Computed values

optB86b-vdW gives delta-aluminum oxide hydroxide (space group Pmn21) a lattice constant a of 2.850 Å, a lattice constant b of 4.234 Å and a lattice constant c of 4.738 Å. In experiments on AlO(OH) (Pmn21), a = 2.83 Å (single crystal, 295 K, single-crystal X-ray diffraction, on the paper's own axes).
r2SCAN meta-GGA gives SnVRh2 (space group I4/mmm) a spin moment of V of 1.80 μB.
PBE, Reuss's bound, as under hydrostatic pressure predicts that manganese metasilicate (MnSiO3) (space group P21/c) has a bulk modulus of 34 GPa. Experiment gives MnSiO3 (P21/c) a bulk modulus of 102 GPa (clinopyroxene P21/c).
DFT-LDA predicts that MnP-type NiSi (space group Pnma) has an elastic constant C33 of 257 GPa, an elastic constant C44 of 122 GPa and an elastic constant C66 of 147 GPa.
optB86b-vdW gives Cr2Ca3Si3O12 garnet a spin moment of Cr of 2.39 μB.
r2SCAN+D3 predicts that alpha-calcium tetraborate has a volume of 9.7 Å³ per atom.
HSE06 hybrid DFT gives alpha-zinc phosphide a computed band gap of 1.17 eV. As measured, it has a band gap of 1.5 eV.
HSEsol predicts that rhodium triantimonide (RhSb3) (space group Im-3) has a computed band gap of 0.25 eV.
r2SCAN+rVV10 predicts that Ni12Yb2P7 (space group P-6) has a lattice constant a of 8.960 Å and a lattice constant c of 3.614 Å. As measured, it has a = 9.051, c = 3.658 Å (diffraction).
r2SCAN+D3 predicts that calcium tin oxide (CaSnO3) (space group Pnma) has a lattice constant a of 5.669 Å, a lattice constant b of 7.869 Å and a lattice constant c of 5.494 Å. In the lab, it shows a = 3.93 Å (E2_1 (perovskite type), on the paper's own axes).
r2SCAN+D4 predicts that Tl2TeI6 (space group P21/c) has a volume of 41.6 Å³ per atom. Experiment gives it a volume of 40.12 Å³/atom (diffraction).
LAK gives γ-silver tungsten oxide a formation energy of -1.60 eV per atom. Experimentally, Ag2WO4 (phase not stated) has a formation enthalpy of -965.71 kJ/mol.